MACE-MPA-0 (machine-learned potential) run on Co-Ni-Al compound CoNiAl₂ in No. 4 finished: heat of formation = -0.5 eV/atom
r²SCAN run on scandium thallium sulfide (ScTlS₂) in No. 194, arsenic incorporated on the sulfur sublattice, 1-in-16 replacement finished: calculated widest gap in the density of states around EF = 1.093 eV, calculated occupied-unoccupied gap = 0.000 eV; vs lab value: undoped ScTlS2 (P63/mmc): band gap 1.51 eV (optical)
GGA-PBE run on Ti2PBr in P-6m2, S substituting for Br, 25% S (remark: doubtful: the average over energy may be far from the value at the Fermi level itself, and can even change the other way) finished: density of electronic states g(E) within roughly 0.4 eV on either side of the Fermi level = 0.470 states/eV per atom
PBE+D3(BJ) run on beta-GaSe in P63/mmc finished: heat of formation = -0.6 eV/atom; vs lab value: GaSe (phase not stated): formation enthalpy -161.2 kJ/mol
SCAN run on α-GeSe finished: calculated minimum direct band gap = 1.015 eV; vs lab value: smallest direct gap 1.21 eV (orthorhombic layered, 300 K, photoreflectance)
GGA-PBEsol run on TaTeF₂ in No. 123 finished: cell parameter a = 4.052 angstrom, c lattice constant = 5.334 angstrom
GGA-PBEsol run on monoclinic ZrO₂(010) slab in No. 14, 7.8 Å slab finished: surface energy γ = 2.5 J/m^2; vs lab value: ZrO2 (monoclinic, P21/c): mean surface energy 3.4 J/m² (surface enthalpy, anhydrous surface, averaged over facets, calorimetry on nanoparticles)
GGA-PBE run on Zn-In compound ZnIn₂ in No. 140 finished: V/N = 23 Å3/atom
PBE+D3(BJ) run on SbAsI₆ in No. 146 finished: mass density = 5.203 g/cm³, mean NN distance = 2.889 angstrom, cell parameter a = 7.249 angstrom, c lattice constant = 20.15 angstrom, mean nearest-neighbour (NN) distance of antimony for a coordination number of 6 = 3.026 angstrom, mean nearest-neighbour (NN) distance of arsenic for a coordination number of 6 = 2.878 angstrom
DFT-LDA run on calcium magnesium iodide (CaMg₂I₆) in No. 12, nanosheet, 1L finished: calculated minimum direct band gap = 3.656 eV
r²SCAN run on SnSi₂Ge₃ in No. 156, neutral tin-on-germanium antisite (site 1 of 6), 48-atom host supercell finished: calculated occupied-unoccupied gap = 0.000 eV
PBE+D3(BJ) run on NbSSe in No. 160, nanosheet, N = 2 layers finished: cleaving energy = 0.6 J/m^2
MS2 run on BN in No. 187, nanosheet, N = 3 layers finished: E_vac − E_CBM = 1.0 eV; vs lab value: BN (cubic, F-43m): electron affinity -0.3 eV
rev-vdW-DF2 run on CoNiSi4 in R-3m, (11-20) surface, 3.8 Å film (remark: doubtful: it includes the strain energy of another functional's geometry) finished: surface energy γ = 1.7 J/m^2
GGA-PBE run on Fe-Pt-Hg compound FePt₂Hg in No. 123, (110) facet, 4.1 Å slab finished: surface energy γ = 1.3 J/m^2
PET-OMat-S (machine-learned potential) run on calcium nitride (Ca₂N) in No. 166, (112̄0) facet, 5.3 Å slab finished: surface energy γ = 0.7 J/m^2
r²SCAN run on Ga4AlSbAs4 in Cm finished: mass density = 5.051 g/cm³, mean NN distance = 2.472 angstrom, cell parameter a = 21.18 angstrom, b = 4.079 angstrom, c lattice constant = 5.754 angstrom, lattice parameter β (conventional cell) = 105.8 deg
GGA-PBE run on GeSiO4 in C2221 (remark: doubtful) finished: mean NN distance = 1.667 angstrom, mean nearest-neighbour (NN) distance of germanium for a coordination number of 4 = 1.769 angstrom
GGA-PBEsol run on titanium platinum silicide (TiPtSi₂) in No. 31, (100) facet, 8.1 Å slab finished: density of electronic states g(E) within roughly 0.2 eV on either side of the Fermi level = 0.479 states/eV per atom
r²SCAN run on GaAlP2 in P-4m2, neutral P interstitial, 32-atom cell finished: maximum local spin moment = 0.132 Bohr magnetons
r²SCAN run on niobium aluminum nitride (NbAlN₂) in No. 164, (112̄0) facet, 5.8 Å slab (remark: doubtful: the gap is so narrow that the bands may be crossed or inverted) finished: calculated minimum direct band gap = 0.061 eV
r²SCAN run on Mn-Fe-Co compound MnFe₂Co₂ in No. 44 finished: density of electronic states g(E) within roughly 0.2 eV on either side of the Fermi level = 0.903 states/eV per atom, spin polarization near the Fermi level = -51.31 %, maximum local spin moment = 2.988 Bohr magnetons
DFT-LDA run on Hf₃Se₄Te₂ in No. 164 finished: density of electronic states g(E) within roughly 0.4 eV on either side of the Fermi level = 0.204 states/eV per atom
DFT-LDA run on zirconium chloride (ZrCl₄) in No. 13 finished: V/N = 25 Å3/atom; vs lab value: volume 27.82 Å³/atom (diffraction)